Computed values

With r²SCAN, we obtain for Zr2PtGe(100) surface (P21/m, no. 11) (10.2 Å film) an E_vac − EF of 3.88 eV.
With HSE06, we obtain for Cu3Nb2O8 (P-1) (remark: not the ground state; doubtful) a calculated largest spacing between adjacent energy levels near the Fermi level of 2.930 eV. In the lab, Cu3Nb2O8 (P-1) shows a band gap of 2.5 eV (film, 145 nm, 295 K, UV-vis absorption edge).
Calculations on the (11-20) surface of HfZrN (P3m1) (4.8 Å film) with mBEEF yield an electronic DOS in a window of about ±0.2 eV centered on the Fermi energy of 0.743 states/eV per atom.
Calculations on SrMg9Ag2 (P6/mmm, no. 191) with PBEsol yield an electronic DOS in a window of about ±0.4 eV centered on the Fermi energy of 0.418 states/eV per atom.
With r²SCAN, we obtain for V6MnIn (Pm-3, no. 200) an electronic DOS in a window of about ±0.4 eV centered on the Fermi energy of 0.942 states/eV per atom.
With EAM (force field), we obtain for PtAu3(100) surface (I4/mmm, no. 139) (10.3 Å film) a surface energy per unit area of 0.67 J m⁻².
Calculations on Lu4ZrTi3O14 (R-3m) with optB88-vdW (remark: doubtful) yield a hole effective mass mh* harmonically averaged over directions of 1.382 m₀.
Calculations on a neutral Ga vacancy in OsGa2 (Fddd) (36-atom cell, Ga-rich) with r²SCAN yield a ΔEf of 2.81 eV.